First-principles data

Compound & Space group & Case & Functional & Remark & Result & measured \\
\hline
MgBi$_2$TiO$_6$ & R-3 & (0001) in-plane biaxial strain of +1.5% & SevenNet-0 (machine-learned potential) & - & volume 13.1 Å³/atom & - \\
SnPN$_3$ & Amm2 & - & DFT (PBE) & doubtful & mean electron mass 0.50 m_e & - \\
Bi2Al4O9 & Pbam & -2% biaxial strain in the (001) plane & DFT (PBEsol) & - & volume 11.6 Å³/atom & unstrained Bi2Al4O9 (Pbam): volume = 11.87 Å³/atom (diffraction) \\
hexagonal FeNiGe & - & (11-20) in-plane biaxial strain of +0.8% & MACE-MPA-0 (machine-learned potential) & - & volume 12.4 Å³/atom & - \\
GaInO$_3$ & C2/m & - & DFT (PBEsol) & - & shortest distance from In to its first shell of neighbours 2.066 Å; longest distance from In to its first shell of neighbours 2.371 Å & - \\
Cs$_4$SnWCl$_{12}$ & P4/mmm & - & DFT (PBEsol) & - & volume 29.8 Å³/atom & - \\
β-tin(II) selenide & - & (010) in-plane biaxial strain of +2% & GW (G₀W₀@PBE) & - & computed smallest direct gap 0.692 eV & unstrained SnSe (orthorhombic layered, Pnma): smallest direct gap = 1.06 eV (single crystal, 300 K, spectroscopic ellipsometry) \\
ThCr2Si2-type Co$_2$ScSi$_2$ & - & - & DFT (PBE) & - & volume 13.7 Å³/atom & - \\
indium(II) sulfide & C2/m & +3% biaxial strain parallel to (010), zero out-of-plane strain & HSE06 hybrid DFT & - & computed smallest direct gap 1.716 eV & unstrained InS (β, orthorhombic): smallest direct gap = 2.58 eV \\
scandium orthotantalate & Cmmm & - & HSE06 hybrid DFT & - & computed smallest direct gap 4.058 eV & - \\
MnFe & Pm-3m & uniaxial strain ∥ [111]: +3% & MEAM (force field) & - & energy relative to the unstrained cell 8.073 meV/atom; uniaxial stress, positive in tension 6.963 GPa & - \\
NbTaSi$_2$ & P4/mmm & - & DFT (PBEsol) & - & elastic constant C13 48.48 GPa; elastic constant C33 402.7 GPa; elastic constant C44 29.06 GPa; Poisson's ratio (Hill average) 0.326; longitudinal speed of sound in a polycrystal 5.552 km/s; transverse speed of sound in a polycrystal 2.822 km/s & - \\
ZrHf$_3$N$_4$ & C2/m & - & DFT (PBEsol) & - & mean distance from the Hf site to its 6 nearest neighbours 2.247 Å & - \\
RuNiGeSi & P4mm & - & MACE-MPA-0 (machine-learned potential) & - & energy of formation -0.30 eV/atom & - \\
Ba$_2$OsAlO$_6$ & Fm-3m & - & r2SCAN meta-GGA & not the ground state & density 7.877 g/cm³; mean distance to the nearest neighbour 2.134 Å; lattice constant a 7.914 Å; mean distance from the Al site to its 6 nearest neighbours 1.964 Å & - \\
Na$_2$TaNbO$_6$ & P4/m & (001) in-plane biaxial strain of +1% & DFT (PBE) & - & volume 12.5 Å³/atom & - \\
GaNbO$_2$Se$_2$ & Cmmm & - & revPBE & doubtful & density of states within about 0.2 eV of the Fermi level 0.094 states/eV per atom & - \\
Cr6PAs5 & R32 & - & r2SCAN meta-GGA & doubtful: it includes the strain energy of another functional's geometry & energy of formation -0.35 eV/atom & - \\
Pd$_3$Co$_5$Si$_8$ & Cm & - & MACE-MPA-0 (machine-learned potential) & without LO-TO splitting & top optical phonon 389 cm-1 & - \\
Sc$_2$Ge$_2$Te$_5$ & P-3m1 & (0001) in-plane biaxial strain of -1.2% & rev-vdW-DF2 & - & strain normal to the (0001) plane 0.844 % & - \\
BaSrCa$_2$Ti$_4$O$_{12}$ & I4/mmm & (001) in-plane biaxial strain of +1% & r2SCAN meta-GGA & - & energy relative to the unstrained cell 2.825 meV/atom; mean in-plane stress, positive in tension 3.736 GPa & - \\
Sn$_4$S$_3$Se & Imm2 & uniaxial strain ∥ [100]: -1% & rev-vdW-DF2 & - & lattice constant a 4.091 Å; lattice constant b 8.333 Å; lattice constant c 11.59 Å; density 5.464 g/cm³; mean distance to the nearest neighbour 2.641 Å; shortest distance from S to its first shell of neighbours 2.607 Å & - \\
FeCo$_2$Si$_6$ & P-3m1 & uniaxial strain ∥ [0001]: +2% & PET-OMat-S (machine-learned potential) & - & energy relative to the unstrained cell 2.463 meV/atom; uniaxial stress, positive in tension 2.884 GPa & - \\
Ga2AlN3 & Immm & -0.5% uniaxial strain along [001] & optB88-vdW & - & computed smallest direct gap 1.396 eV & Ga2AlN3 (alloy, P63mc): band gap = 4.09 eV (film, photoluminescence peak) \\